Calculated properties

GGA-PBEsol predicts that ZrSi3O8 (space group R3m, #160) (keeping the TiSi3O8 lattice) has a calculated direct gap Eg,dir of 4.667 eV.
PBEsol+D3(BJ) gives ordered Ga0.75Al0.25P0.75As0.25 (space group Cm, #8) (biaxially strained by +3% in the (001) plane) a calculated direct gap Eg,dir of 1.172 eV.
DFT-LDA predicts that defect chalcopyrite mercury gallium telluride (space group I-4, #82) has a calculated direct gap Eg,dir of 0.811 eV.
GGA-PBE gives YLuO3 (space group R-3c, #167) a calculated direct gap Eg,dir of 3.138 eV.
HSE06@PBE gives Mo4SSeTe6 (space group P3m1) (+1% biaxial strain in the (10-10) plane) (remark: doubtful: the step to a band edge, which was taken from another method's bands, may not hold here) a calculated direct gap Eg,dir of 0.515 eV.
HSE06@PBE predicts that Na3AgH4O4 (space group Cm, #8) has a calculated direct gap Eg,dir of 3.012 eV.
GGA-PBE gives ordered Mg0.5Zn0.5O (space group P-4m2, #115) a calculated direct gap Eg,dir of 1.904 eV. In the lab, Mg0.5Zn0.5O (alloy, P63mc) shows a band gap of 4.5 eV (film).
PBE0 gives SnSi3 (space group P-4m2) a calculated direct gap Eg,dir of 1.758 eV.
HSEsol predicts that ordered ScGa0.5Al0.5O3 (space group P-6m2, #187) has a calculated direct gap Eg,dir of 5.074 eV.
GLLB-SC predicts that a two-dimensional crystal of SnMgO2 (both in-plane lattice constants changed by +1%) has a calculated direct gap Eg,dir of 4.064 eV.
HSE06@PBE gives a two-dimensional crystal of Cd3ICl5 a calculated direct gap Eg,dir of 4.718 eV.
PBE+rVV10L gives ordered MoS0.75Se0.5Te0.75 (space group Pm, #6) a calculated direct gap Eg,dir of 0.902 eV.
HSEsol gives ordered Si0.5Sn0.5 (space group Imm2, #44) (biaxially strained by -1.2% in the (001) plane) a calculated direct gap Eg,dir of 0.302 eV.
HSE06@PBE gives ordered Mg0.5Zn0.5Se (space group P3m1, #156) (uniaxial [11-20] strain of +1.5%) a calculated direct gap Eg,dir of 2.426 eV.
HSE06@PBE predicts that ordered W0.75Mo0.25SSe (space group Cm, #8) has a calculated direct gap Eg,dir of 1.793 eV.
HSE predicts that ordered MgZr0.5Ti0.5O3 (space group I4mm, #107) (at 5 GPa) has a calculated direct gap Eg,dir of 4.316 eV.
HSE06@PBE gives Na6AsPO8 (space group P23, #195) (at 7.5 GPa) a calculated direct gap Eg,dir of 5.765 eV.
GFN1-xTB (tight binding) predicts that SiGe9 (space group Imm2) (-0.5% biaxial strain in the (100) plane) (remark: doubtful: the gap is so narrow that the bands may be crossed or inverted) has a calculated direct gap Eg,dir of 0.099 eV.
DFT-LDA predicts that ordered Sn0.5Ge0.5O (space group Pmc21, #26) has a calculated direct gap Eg,dir of 1.581 eV.
PBE0 predicts that wurtzite aluminium arsenide (biaxially strained by -3% in the (10-10) plane, cell otherwise fixed) has a calculated direct gap Eg,dir of 3.116 eV. As measured, unstrained AlAs (zincblende, F-43m) has a smallest direct gap of 3.14 eV (300 K, transmission).
GGA-PBEsol predicts that In2GaAlSbAs3 (space group Pmm2) has a calculated direct gap Eg,dir of 0.158 eV.
DFT-LDA predicts that wurtzite Si0.5Ge0.5 (space group P63mc, #186) has a calculated direct gap Eg,dir of 0.413 eV.
HSE06@PBE gives SiC7 (space group P-43m, #215) (biaxially strained by +1% in the (001) plane) a calculated direct gap Eg,dir of 3.738 eV.
GGA-PBE gives ZnS (zinc(II) sulfide) (space group P3m1, #156) (biaxially strained by -1.2% in the (0001) plane) a calculated direct gap Eg,dir of 2.050 eV. Experimentally, unstrained ZnS (cubic, F-43m) has a band gap of 3.8 eV (single crystal).
revPBE gives a sheet of GeBi2Te4 (-1% uniaxial strain in its plane, at right angles to a shortest lattice vector) a calculated direct gap Eg,dir of 0.608 eV.
HSE06@PBE gives Ag3AsSe3 (space group R3c, #161) a calculated direct gap Eg,dir of 1.841 eV.
HSE06@PBE predicts that Zn2SSe (space group P3m1) (-2.4% biaxial strain in the (0001) plane) has a calculated direct gap Eg,dir of 2.530 eV.
GGA-PBE predicts that YBiTe3 (space group R3m, #160) (biaxially strained by +1.6% in the (0001) plane, cell otherwise fixed) has a calculated direct gap Eg,dir of 0.903 eV.
HSE06@PBE predicts that CdZn2S3 (space group P3m1) has a calculated direct gap Eg,dir of 2.377 eV.
LDA (VWN) predicts that beta-gallium monosulfide (uniaxial [1-100] strain of +0.75%) has a calculated direct gap Eg,dir of 1.347 eV. Measurements on unstrained GaS (hexagonal, P63/mmc) find a smallest direct gap of 3.05 eV.
HSE06@PBE predicts that orthorhombic tridymite (SiO2) (space group C2221) (-2.4% biaxial strain in the (100) plane) (remark: doubtful: differences from other cells or methods may come from unequal k-meshes, smearings or other settings) has a calculated direct gap Eg,dir of 7.537 eV. Experiment gives unstrained SiO2 (P42/mnm) an optical gap of 8.75 eV (single crystal, 290 K, optical absorption threshold).
HSE06@PBE predicts that Na2LiAg2F5 (space group Imm2, #44) (at 12 GPa) has a calculated direct gap Eg,dir of 3.385 eV.